DFT results

| Formula | Symmetry | System | Method | Remark | Computed minimum direct energy gap [eV] | experiment |
|---|---|---|---|---|---|---|
| MoO₃ | Cmcm | -2.4% biaxial strain in the (010) plane, other dimensions held | rev-vdW-DF2 | doubtful: the gap is so narrow that the bands may be crossed or inverted | 0.911 | MoO3 (orthorhombic alpha-MoO3, Pnma): smallest direct gap 3.2 eV (nanostructure, diffuse reflectance spectroscopy) |
| rock-salt OZn | Fm-3m | -1% uniaxial strain along [110] | PBE0@PBE | - | 4.463 | unstrained OZn (wurtzite, P63mc): band gap 3.2 eV |
| alpha-N₄Si₃ | - | +1.6% uniaxial strain along [11-20] | PBE0@PBE | - | 6.679 | unstrained N4Si3 (P31c): optical gap 5.6 eV (powder, diffuse reflectance edge) |
| paraelectric LiO₃Ta | - | - | HSE06@PBE | doubtful: the step to a band edge, which was taken from another method's bands, may not hold here | 5.224 | LiO3Ta (R3c): smallest direct gap 4.9 eV (298 K) |
| MgO₆Zn₅ | Cm | +3.6% uniaxial strain along [001], other dimensions held | DFT (PBE) | - | 0.972 | - |
| cotunnite-type Cl₂Sn | Pnma | - | PBE0@PBE | - | 4.970 | band gap 3.9 eV |
| Cd₂CsF₆Rb | Fm-3m | -2% uniaxial strain along [111] | PW91 | - | 3.274 | - |
| HfZrO4 | Pmmn | - | PBE0@PBE | - | 6.947 | - |